First-principles data

ZrK2SiO5 (space group Pnma, #62) by evGW0 -> calculated band gap 6.85 eV
BeP2O6 (space group P21/c) by DFT (r2SCAN) -> volume 11.6 Å³/atom; vs experimental value: volume = 11.51 Å³/atom (diffraction)
Tl2HgSb2Te5 (space group Cm) by r²SCAN+rVV10 -> energy of formation -0.21 eV/atom
FeNaOF2 (space group Pna2_1, #33) by r²SCAN+U -> largest atomic moment 3.79 μB, magnetisation 0.00 T, lead of parallel spins over the best other order -256 meV per magnetic atom
osmium monoboride (OsB) (space group P-6m2, #187) by DFT (r2SCAN) -> bulk modulus 374 GPa; vs experimental value: bulk modulus = 431 GPa (powder)
manganese diboride (MnB2) (space group P6/mmm, #191), spin-restricted by DFT (r2SCAN) -> density 5.78 g/cm³, cohesive energy 5.18 eV/atom, states at Fermi level 1.47 per eV per atom; vs experimental value: MnB2 (P6/mmm): density = 5.37 g/cm³ (X-ray density)
PbK2I4 (space group I4/mmm, #139) by DFT (r2SCAN) -> calculated least direct gap 2.41 eV
Cr2OBr2 (space group Fddd, #70) by a study of an altermagnet's splitting in HSE06 (with r²SCAN+rVV10's k-mesh correction) -> mean altermagnetic splitting in HSE06 0.067 eV
sodium alanate (NaAlH4) (space group Cmcm, #63) by hybrid DFT (HSE06) -> calculated band gap 3.44 eV
PdLa6I10 (space group P-3m1, #164) by r²SCAN+rVV10 (remark: the magnetic order is undecided) -> net moment 0.00 μB/atom
Mg3B2N4 (space group Ibam, #72) by DFT (r2SCAN) -> volume 14.5 Å³/atom
Na2Be2Si3O9 (space group Pnma) by DFT (r2SCAN) -> volume 11.8 Å³/atom